Calculated properties

| compound | symmetry | system | functional | calculated band gap [eV] | observed |
|---|---|---|---|---|---|
| Al4 Nb1 Ta3 V4 | Pmm2 | - | DFT (r2SCAN) | 0.0 | - |
| Br6 Cs2 Ir1 Li1 | P-3m1 | - | TM | 1.8 | - |
| Pd1 Ru1 Zr4 | P4/mmm | - | LDA (VWN) | 0.0 | - |
| MgYZnGa | F-43m | on the lattice of MgYAuGa | hybrid DFT (HSE06) | 0.0 | - |
| 3C-BaOsO3 | - | P = 8 GPa | DFT (PBEsol) | 0.0 | BaOsO3 (Pm-3m) at ambient pressure: band gap 0 eV (a metal, no gap) |
| Al2S2ClBr | Cm | -1.2% biaxial strain in the (010) plane | HSE06+D3 | 4.4 | - |
| cubic Hf3N4 | I-43d | uniaxial strain ε = -1.5% along [110] | LC-ωPBE | 6.7 | unstrained Hf3N4 (I-43d): band gap 2.05 eV (soft X-ray absorption and emission spectroscopy) |
| LiScI4 | P2/m | - | GW (G₀W₀@HSE06) | 3.8 | - |